formula; space group; system; theory; volume per atom [Å^3/atom]; experiment
TiGeO₄; I-4m2; (001) in-plane biaxial strain of +2.4%; rigid-ion Morse (force field); 11.0; -
Ir₃V; P6₃/mmc; -; PBEsol; 13.6; Ir3V (Pm-3m): volume = 13.85 Å³/atom (diffraction)